Simulation summary

With r2SCAN+U, we obtain for CuBe2AlO4 (space group P-3m1) a compression modulus of 204 GPa.

In experiments on Hf0.5Ti0.5O2 (columbite-type (alpha-PbO2), disordered cations, Pbcn), the bulk modulus is 147 GPa (ceramic, 300 K, high-pressure x-ray diffraction). With r2SCAN+U, we obtain for ordered Hf0.5Ti0.5O2 (space group Cmmm) a compression modulus of 232 GPa.

With r2SCAN+rVV10, we obtain for CsTmCoS3 (space group Cmcm) a compression modulus of 36 GPa.

Calculations on CrIr2O6 (space group P42/mnm) with r2SCAN+U yield a compression modulus of 266 GPa.

With r²SCAN, we obtain for IrAl4 (space group C2/m) a compression modulus of 125 GPa.

With r2SCAN+U, we obtain for Ca3VO4 (space group Pm-3m) a compression modulus of 127 GPa.

Calculations on ErIrBe4 (space group F-43m) with r²SCAN yield a compression modulus of 152 GPa.

Calculations on W2Si3As3TeS3 (space group P-6) with r2SCAN+rVV10 yield a compression modulus of 41 GPa.

Calculations on NaSr3Bi3WO12 (space group P1) with r²SCAN yield a compression modulus of 86 GPa.

Calculations on Ho2Te3 (space group Fddd) with r2SCAN+rVV10 yield a compression modulus of 37 GPa.

Calculations on BaGa2Al2 (space group I4/mmm) with r²SCAN yield a compression modulus of 57 GPa.

Calculations on Mn8FeGe7N16 (space group I-4) with r²SCAN yield a compression modulus of 165 GPa.